2H-copper aluminum dioxide (P6_3/mmc, no. 194) | DFT (PBEsol) | volume 9.9 Å³ per atom [observed: volume 9.99 Å³/atom (diffraction)]
CaIr3Sc2 (P4/mmm, no. 123) | vdW-DF | volume 18.4 Å³ per atom
B2NSb (R3m) | PET-OMAD-S (machine-learned potential) | volume 11.7 Å³ per atom
Cr4AlInB4 (C2/m) | DFT (r2SCAN) | volume 10.0 Å³ per atom